DFT results

According to DFT (PBEsol), Rb2CsIrO6 in Fm-3m has an electron effective mass of 1.14 m₀.
At the DD-RSH-CAM level, trigonal AcHgO6I in P312, #149 ((10-10)-plane biaxial strain: +3%) shows a calculated bandgap of 4.57 eV.
According to PBEsol+U, rhombohedral CsLuS2 in R-3m, #166 has a volume per atom of 26.8 Å³ per atom.
At the DFT (r2SCAN) level, Ca4SSe3 in Cmmm shows an E_f of -2.36 eV atom⁻¹.
At the PET-MAD-S 1.6 (machine-learned potential) level, tetragonal LaAuN in P4/nmm, #129 shows a bulk modulus of 115 GPa.
According to DFT (PBEsol), Rb2Li2ZrTe4 in C222 has an E_f of -0.99 eV atom⁻¹.
According to DFT (LDA), monoclinic ordered Cs0.75Rb1.25Te in Pm, #6 has an E_f of -1.14 eV atom⁻¹.
According to TM, cotunnite hafnia in Pnma, #62 has a volume per atom of 9.8 Å³ per atom. When HfO2 (P21/c) is measured, the volume is 11.53 Å³/atom (diffraction).